Calculated properties

Experiment gives LaAs (Fm-3m) a volume of 28.72 Å³/atom (diffraction). According to DFT (PBEsol), cubic LaAs (F-43m, #216) has a volume of 37.9 Å³/atom.
According to DFT (PBE), monoclinic Bi3SbPO4Cl (Cm, #8) (+2.4% biaxial strain parallel to (001)) has a volume of 19.8 Å³/atom.
As measured, unstrained Cu2SnS3 (Cc) has a volume of 20.06 Å³/atom (293 K, diffraction). According to PET-OMat-S (machine-learned potential), monoclinic Cu2SnS3 (Cc, #9) (+2% biaxial strain parallel to (001)) has a volume of 21.0 Å³/atom.
Experiment gives TiCu (P4/mmm) a volume of 14.08 Å³/atom (diffraction). According to DFT (PBE), B2 TiCu (Pm-3m) has a volume of 14.7 Å³/atom.
In the lab, In (I4/mmm) shows a volume of 26.02 Å³/atom (diffraction). At the DFT (PBEsol) level, fcc In shows a volume of 25.5 Å³/atom.
As measured, FePt (P4/mmm) has a volume of 13.80 Å³/atom (diffraction). According to PW91, FePt (Pm-3m) (remark: not the ground state) has a volume of 14.5 Å³/atom.
According to DFT (PBEsol), monoclinic Sr2SeSO2 (Pm, #6) (remark: doubtful: the cells may differ in a second way, such as a distortion that only some of them made, so their differences needn't come from the stated change) has a volume of 20.8 Å³/atom.
According to SevenNet-l3i5 (machine-learned potential), trigonal TlIn2P3 (P3m1, #156) has a volume of 26.9 Å³/atom.